Simulation summary

Calculations on tetragonal TiGeO₄ (I-4m2) with r2SCAN yield a heat of formation of -2.52 eV/atom. Calculations on orthorhombic Ti₂CrCoPt₂Al₂ (Pmmm) with r2SCAN (remark: doubtful: it includes the strain energy of another functional's geometry) yield a heat of formation of -0.70 eV/atom. Calculations on tetragonal FeIrPt₆ (I4/mmm) with r2SCAN yield a heat of formation of -0.15 eV/atom. With rSCAN, we obtain for HfSi5CGe5 (P3m1) (remark: doubtful: it includes the strain energy of another functional's geometry) a heat of formation of 0.32 eV/atom. With BEEF-vdW, we obtain for CrPt5 (Pm) (remark: doubtful: it includes the strain energy of another functional's geometry) a heat of formation of -0.06 eV/atom. With MACE-MPA-0 (machine-learned potential), we obtain for hexagonal Nb₄AlN₃ (P6₃/mmc) a heat of formation of -0.83 eV/atom. Calculations on Ti3SnC (Pm-3m) with HSE06 (remark: doubtful: it includes the strain energy of another functional's geometry) yield a heat of formation of -0.64 eV/atom. Calculations on rhombohedral Sc₄AgNi₂Mg (R-3m) with BLYP (remark: doubtful: it includes the strain energy of another functional's geometry) yield a heat of formation of -0.31 eV/atom. With rMS-RPBEl, we obtain for triclinic PdPt₃Si₄ (P-1) (remark: doubtful: it includes the strain energy of another functional's geometry) a heat of formation of -0.66 eV/atom. Calculations on monoclinic Si₂Te₅ (C2/m) with WC (remark: doubtful: it relaxed to a cell whose proportions differ from the given one's by over 8%) yield a heat of formation of 0.10 eV/atom. Experimentally, NiHf (Cmcm) has a formation enthalpy of -96.6 kJ/mol (298 K, direct synthesis calorimetry). With MACE-MPA-0 (machine-learned potential), we obtain for CsCl-type NiHf a heat of formation of -0.43 eV/atom. Calculations on BaCu2Al (R-3m) with vdW-DF3-opt2 yield a heat of formation of -0.23 eV/atom. Calculations on tetragonal YbMn₂Ga₂ (I4/mmm) with r2SCAN (remark: not the ground state; doubtful) yield a heat of formation of -0.36 eV/atom. Calculations on tetragonal Cu₂SiP₂ (I-42d) with PET-OMAD-S (machine-learned potential) yield a heat of formation of -0.11 eV/atom. With MACE-MPA-0 (machine-learned potential), we obtain for rhombohedral Ca₂SnBiO₆ (R3) a heat of formation of -2.18 eV/atom. With HSE06, we obtain for monoclinic CoAl₂Sn₂ (C2/m) (remark: doubtful: it includes the strain energy of another functional's geometry) a heat of formation of 0.07 eV/atom. Calculations on triclinic ordered AgZnAl₀.₅Ga₀.₅Te₃ (P1) with PBEsol yield a heat of formation of -0.29 eV/atom. With r2SCAN, we obtain for trigonal CsKNaP (P-3m1) a heat of formation of -0.39 eV/atom. With PET-OMAD-S (machine-learned potential), we obtain for rhombohedral La₄Sn₃ (R-3) (remark: doubtful: it relaxed to a cell whose proportions differ from the given one's by over 8%) a heat of formation of -0.76 eV/atom. Calculations on tetragonal WRh₂ (I4/mmm) with AM05 yield a heat of formation of -0.16 eV/atom. Calculations on Rb3Nb2S11 (C2/c) with PBEsol yield a heat of formation of -0.90 eV/atom. Calculations on hexagonal Hg₂NCl (P6₃/mmc) with HSE06 yield a heat of formation of 0.10 eV/atom. Calculations on cubic Sr₂MnReO₆ (Fm-3m) with r2SCAN (remark: doubtful) yield a heat of formation of -2.49 eV/atom. Calculations on AgCo8 (I4/mmm) with SOGGA yield a heat of formation of 0.16 eV/atom. With r2SCAN, we obtain for rhombohedral ordered Hg₀.₄Cd₀.₆Te (R3m) a heat of formation of -0.41 eV/atom. With rev-vdW-DF2, we obtain for trigonal Ti₂ZrS₂Se₄ (P3m1) a heat of formation of -1.18 eV/atom. Calculations on rhombohedral W₂PtAl₃ (R-3m) with r2SCAN+SOC yield a heat of formation of -0.32 eV/atom. With PET-OMat-S (machine-learned potential), we obtain for hexagonal ZrCrN₂ (P-6) a heat of formation of -0.89 eV/atom. With HSE06, we obtain for trigonal Eu₂MgH₆ (P-3m1) (remark: doubtful: it includes the strain energy of another functional's geometry) a heat of formation of -0.49 eV/atom. Calculations on cubic VPd₇ (Fm-3m) with MACE-MPA-0 (machine-learned potential) yield a heat of formation of -0.11 eV/atom. Calculations on monoclinic Ba₂Mg₂Sb₃ (C2/m) with PET-OMat-S (machine-learned potential) yield a heat of formation of -0.82 eV/atom. Calculations on Ag5SbO4S (P4/nmm) with TM (remark: doubtful: it includes the strain energy of another functional's geometry) yield a heat of formation of -0.44 eV/atom.